Task: estimate the DFT-HSE06 result for Co1 Cu1 In1 (I4mm).
Answer: theoretical bandgap 0.0 eV

Task: estimate the PBEsol+DMFT result for Al3 Ir2 Ru1 Sc3 (P-62m).
Answer: theoretical bandgap 0.0 eV

Task: estimate the GW (G₀W₀@PBE) result for Al1 Hg1 In1 S2 Te2 (C2).
Answer: theoretical bandgap 1.5 eV

Q: What does SCAN give for Ce1 Cu2 Si2 (I4/mmm)?
A: The theoretical bandgap is 0.0 eV.
When Ce1 Cu2 Si2 (I4/mmm) is measured, the band gap is 0 eV (a metal, no gap).

Q: What does QSGW give for Te1 Zn1 (P6422) ((11-20) plane strained biaxially by -2.4%)?
A: The theoretical bandgap is 1.7 eV.
Measurements on unstrained Te1 Zn1 (F-43m) find a band gap of 2.39 eV (2 K).

Q: What does r2SCAN0 give for In3GaP3Sb (Cm) (+3% uniaxial strain along [010])?
A: The theoretical bandgap is 1.2 eV.

Task: estimate the r2SCAN-L result for ZrNbCAs (P-3m1) (P-3m1 order with 10% unlike pairs).
Answer: theoretical bandgap 0.0 eV

Q: What does DFT-HSE06 give for Mo1 Se2 (C2/m) (at a pressure of 1 GPa)?
A: The theoretical bandgap is 0.0 eV.
In the lab, Mo1 Se2 (P63/mmc) at ambient pressure shows a band gap of 1.09 eV.

Task: estimate the HSE06+D3 result for C6H4F8N2O6 (P-1) (at 0.5 GPa).
Answer: theoretical bandgap 6.3 eV

Q: What does DFT-PBEsol give for Al5 Fe4 Ga1 (P4/mmm) (magnetic moments reversed on every other (110) plane)?
A: The theoretical bandgap is 0.0 eV.

Task: estimate the r2SCAN+D3(BJ) result for CH4N2Te (P4/nmm).
Answer: theoretical bandgap 3.1 eV

Q: What does DFT-HSE06 give for KGaSiS4 (C2)?
A: The theoretical bandgap is 4.1 eV.

Task: estimate the GW (G₀W₀@r2SCAN) result for orthorhombic BaSi2 (ε_biax = +3.6% in the (100) plane, all other strains zero).
Answer: theoretical bandgap 1.6 eV
Experimentally, unstrained BaSi2 (Pnma) has a band gap of 1.3 eV.

Q: What does DFT-r2SCAN give for Sc2CuC2 (C2/m) (-3% uniaxial strain along [001])?
A: The theoretical bandgap is 0.0 eV.

Q: What does HISS give for Au4 Hf1 Zn1 (C2/m)?
A: The theoretical bandgap is 0.0 eV.

Task: estimate the DFT-HSE06 result for As1 B3 In1 P3 (Cm) ((001) plane strained biaxially by +1%).
Answer: theoretical bandgap 0.7 eV